First-principles data

A neutral H interstitial (H_i) in InGaAl4N6 (space group Cm) (36-atom cell) was studied in DFT (PBEsol), where its theoretical largest spacing between adjacent energy levels near the Fermi level equals 2.184 eV and its theoretical E_gap (HOMO-LUMO) equals 0.000 eV.

When undoped RuSi (P213) is measured, the band gap is 0.26 eV (electrical transport). Within DFT (PBE), Fe substituting for Ru in FeSi-type RuSi (space group P213) (3.12% Fe) is found to have a theoretical largest spacing between adjacent energy levels near the Fermi level of 0.202 eV and a theoretical E_gap (HOMO-LUMO) of 0.202 eV.

A substitutional Br impurity at the Se site (Br_Se) (site 2 of 3) in ordered ZrS0.5Se1.5 (space group P3m1) (1 in 12) was studied in hybrid DFT (HSE06), where its theoretical largest spacing between adjacent energy levels near the Fermi level equals 0.812 eV and its theoretical E_gap (HOMO-LUMO) equals 0.000 eV.

Experiment gives unstrained W0.5Mo0.5S2 (alloy, P63/mmc) a band gap of 1.4 eV (photoluminescence at ambient conditions). Within hybrid DFT (HSE06), ordered W0.5Mo0.5S2 (space group P-6m2) (under +2% of biaxial strain in the (0001) plane) is found to have a theoretical largest spacing between adjacent energy levels near the Fermi level of 1.103 eV and a theoretical E_gap (HOMO-LUMO) of 1.103 eV.